| Formula | Symmetry | System | experimental value | Theory | Remark | Result |
|---|---|---|---|---|---|---|
| MoFeGa | I4mm | - | - | PET-OMat-S (machine-learned potential) | - | cell volume per atom 13.4 A^3/atom |
| KLiNb$_{2}$O$_{6}$ | R3 | - | - | PBE | - | cell volume per atom 15.6 A^3/atom |
| HfWFe$_{2}$ | P4/mmm | - | - | LAK | - | net spin moment 0.64 μB/atom |
| cesium strontium chloride | Cm | -1.5% uniaxial strain along [100] | - | PBEsol | - | cell length a 7.838 Å; b 8.024 Å; unit-cell parameter c 5.643 Å; crystal density 3.058 g cm⁻³; ⟨d$_{NN}$⟩ 2.981 Å; minimum first-shell distance around Cs 3.681 Å |
| CdMnTe2 | P-3m1 | - | - | PBEsol | not the ground state | density of states within about 0.2 eV of the Fermi energy 0.458 states/eV per atom; Fermi velocity averaged over the Fermi surface 3.805 10⁵ m/s; DOS spin polarization near E$_{F}$ -7.34 %; maximum local spin moment 3.978 μ_B |
| GeSi$_{3}$ | P$\bar{4}$m2 | +2% biaxial strain in the (100) plane | - | r2SCAN | - | lowest q = 0 optical phonon frequency ν$_{opt}$ (minus sign if imaginary) 138.3 cm^-1 |
| Sr$_{2}$ZrSnO$_{6}$ | I4/m | at 2.5 GPa | - | r²SCAN+rVV10 | - | theoretical direct band gap 4.943 eV |
| CoAl | Pm-3m | on the lattice of RhAl | - | PBE | - | net spin moment 0.03 μB/atom |
| InGa$_{4}$YN$_{6}$ | P3m1 | -1% biaxial strain in the (0001) plane | - | PET-OMat-S (machine-learned potential) | - | energy difference ΔE with respect to the unstrained lattice 2.343 meV/atom; average in-plane normal stress (+ tensile, − compressive) -2.825 GPa |
| WMo$_{7}$N$_{8}$ | P2/m | - | - | SevenNet-0 (machine-learned potential) | - | cell volume per atom 10.2 A^3/atom |
| SnGeSe$_{2}$ | - | nanosheet, -1% uniaxial strain along a shortest lattice vector | - | PBE | doubtful: the k-points may have missed a band edge, or a crossing of bands | valence band maximum below the vacuum level 4.74 eV |
| K2NiF4-type barium orthoplumbate | - | at 10 GPa | Ba2PbO4 (I4/mmm) at ambient pressure: volume 17.53 Å³/atom (diffraction) | PET-OMat-S (machine-learned potential) | - | cell volume per atom 16.8 A^3/atom |
| manganese disulfide | Pa$\bar{3}$ | -0.75% uniaxial strain along [111] | - | MACE-MPA-0 (machine-learned potential) | - | cell volume per atom 13.6 A^3/atom |
| Sn4ZrS2Se8 | P-3m1 | at 6 GPa | - | PBE+D3(BJ) | - | cell length a 3.702 Å; unit-cell parameter c 27.64 Å; crystal density 6.387 g cm⁻³; ⟨d$_{NN}$⟩ 2.647 Å |
| manganese(II) sulfide | P6$_{3}$/mmc | - | - | PBEsol | not the ground state; doubtful | Fermi velocity averaged over the Fermi surface 3.681 10⁵ m/s |
| Ni$_{3}$PbSn | R$\bar{3}$m | - | - | PBE | - | cell length a 5.311 Å; unit-cell parameter c 20.24 Å |
| Al$_{2}$PSb | P$\bar{4}$m2 | +2.4% uniaxial strain along [100], other dimensions held | - | PBE | - | energy difference ΔE with respect to the unstrained lattice 4.943 meV/atom; σ$_{uniaxial}$ (tensile > 0) 2.686 GPa |
| AgInSn | P3m1 | - | - | PBE | - | cell length a 3.384 Å; unit-cell parameter c 7.266 Å; crystal density 7.869 g cm⁻³; ⟨d$_{NN}$⟩ 2.995 Å |
| rock salt sodium bromide | - | at 8 GPa | NaBr (NaCl structure, Fm-3m) at ambient pressure: band gap 7.5 eV | PBEsol | - | theoretical direct band gap 4.842 eV |
| tungsten mononitride | P6$_{3}$mc | +1.5% biaxial strain in the (0001) plane | unstrained WN (P-6m2): volume 10.23 Å³/atom (diffraction) | PBEsol | - | cell volume per atom 11.8 A^3/atom |
| Ni$_{3}$GeSi$_{2}$ | Pm | - | - | SevenNet-0 (machine-learned potential) | without LO-TO splitting | highest optical phonon frequency at Γ 401 cm^-1 |
| YGaO$_{3}$ | C2/m | - | - | MACE-MPA-0 (machine-learned potential) | - | lowest q = 0 optical phonon frequency ν$_{opt}$ (minus sign if imaginary) -104.2 cm^-1 |
| TiGeSi | P2 | - | - | PET-OMat-S (machine-learned potential) | - | cell volume per atom 15.2 A^3/atom |
| K$_{2}$LiFeH$_{6}$ | P4/mmm | - | - | PET-OMat-S (machine-learned potential) | - | Hill-averaged shear modulus G$_{H}$ 27.84 GPa; E$_{VRH}$ 63.36 GPa; elastic modulus C$_{11}$ 68.73 GPa; elastic modulus C$_{12}$ 8.92 GPa; elastic modulus C$_{13}$ 14.84 GPa; elastic modulus C$_{33}$ 49.39 GPa |
| NaSr2OsS6 | Fm-3m | - | - | PBEsol | - | cell length a 9.586 Å; crystal density 4.380 g cm⁻³; ⟨d$_{NN}$⟩ 2.539 Å; minimum first-shell distance around Na 2.489 Å; longest Na bond length in the first coordination shell 2.489 Å |
| cadmium(II) oxide | Fm$\bar{3}$m | at 16 GPa | CdO (Fm-3m) at ambient pressure: volume 12.95 Å³/atom (diffraction) | PET-MAD-S 1.6 (machine-learned potential) | - | cell volume per atom 11.9 A^3/atom |
| cristobalite-type BPO4 | I-4 | -1.5% uniaxial strain along [110] | - | PBE | without LO-TO splitting | highest optical phonon frequency at Γ 1087 cm^-1 |
| rubidium-intercalated graphite (RbC$_{8}$) | - | -0.75% uniaxial strain along [010] | - | PBE | doubtful | density of states within about 0.4 eV of the Fermi energy 0.190 states/eV per atom |
| WMoS$_{2}$Te$_{2}$ | P$\bar{6}$m2 | +1.5% shear strain between [11-20] and [0001] | - | MACE-MPA-0+D3(BJ) (machine-learned potential) | - | energy difference ΔE with respect to the unstrained lattice 0.196 meV/atom; shear stress 0.192 GPa |
| Sb$_{3}$B$_{5}$N$_{8}$ | P3m1 | - | - | PBEsol | - | theoretical E$_{g}$ 0.00 eV |
| 3C-silicon carbide | - | +3% uniaxial strain along [110] | unstrained SiC (β (cubic, diamond-type), F-43m): band gap 2.2 eV | GLLB-SC | - | theoretical E$_{g}$ 2.12 eV |
| CdBi2S4 | - | sheet | - | PBEsol | - | ⟨d$_{NN}$⟩ 2.709 Å; vertical distance between the top and bottom atoms 9.568 Å; cell length a 3.963 Å; average Cd-site bond length (6 nearest neighbors) 2.714 Å |